[vdW-DF3-opt1] half-Heusler TiFeTe: volume = 17 Å³ per atom
[DFT-LDA] trigonal Ca3Ag2 (P-3m1): volume = 27 Å³ per atom
[DFT-LDA] rhombohedral CsK2InCl6 (R3), +2% biaxial strain in the (0001) plane: volume = 31 Å³ per atom
[r2SCAN+rVV10] tetragonal ZrRu4Al3 (P4/mmm): volume = 14 Å³ per atom
[DFT (r2SCAN)] orthorhombic V3Li (Cmmm): volume = 14 Å³ per atom
[MACE-MPA-0 (machine-learned potential)] PtZn2Cu4 (I4/mmm): volume = 14 Å³ per atom
[DFT (PBEsol)] orthorhombic lanthanum yttrium oxide (Pnma), at 3 GPa: volume = 15 Å³ per atom
[DFT (r2SCAN)] tetragonal Ca2SrSn2O7 (I4/mmm): volume = 14 Å³ per atom
[DFT (r2SCAN)] tetragonal Y2ZrP3 (I4/mmm), +1% biaxial strain in the (001) plane: volume = 22 Å³ per atom
[PET-OMat-S (machine-learned potential)] monoclinic Mg2HfZrN4 (P2/m): volume = 11 Å³ per atom
[PET-MAD-S 1.6 (machine-learned potential)] tetragonal TiGe (P4/mmm): volume = 16 Å³ per atom
[DFT (r2SCAN)] monoclinic TaW2VP4 (C2): volume = 15 Å³ per atom
[vdW-DF3-opt2] Cs4TeSe (P4/mmm): volume = 52 Å³ per atom
[DFT (r2SCAN)] palladium, +0.8% uniaxial strain along [111]: volume = 15 Å³ per atom; vs measured: unstrained Pd (Fm-3m): volume = 14.75 Å³/atom (diffraction)
[HSE12s] Sr3CuAg2As3 (R32), -3% biaxial strain in the (10-10) plane: volume = 24 Å³ per atom
[DFT (r2SCAN)] NiAs-type MgSe (P63/mmc): volume = 21 Å³ per atom
[DFT (r2SCAN)] HfWZr2C4 (Pmmm): volume = 12 Å³ per atom
[PET-OMat-S (machine-learned potential)] CaMg (Pm-3m): volume = 31 Å³ per atom
[PET-MAD-S 1.6 (machine-learned potential)] tetragonal La4Rh4PbSi3 (I4mm): volume = 23 Å³ per atom
[GAM] rhombohedral ordered GaP0.4Sb0.6 (R3m): volume = 27 Å³ per atom
[DFT (r2SCAN)] Li3LaBi2 (P-3m1): volume = 25 Å³ per atom; vs measured: volume = 24.06 Å³/atom (200 K, diffraction)
[DFT (PBEsol)] α-GeTe (R3m), -1% uniaxial strain along [1-100]: volume = 26 Å³ per atom; vs measured: unstrained GeTe (Fm-3m): volume = 27.27 Å³/atom (diffraction)
[DFT (PBEsol)] rhombohedral Ca2Co3Au (R-3m): volume = 16 Å³ per atom
[PET-OMAD-S+D3(BJ) (machine-learned potential)] monoclinic Bi3SbSe4Te2 (Cm): volume = 28 Å³ per atom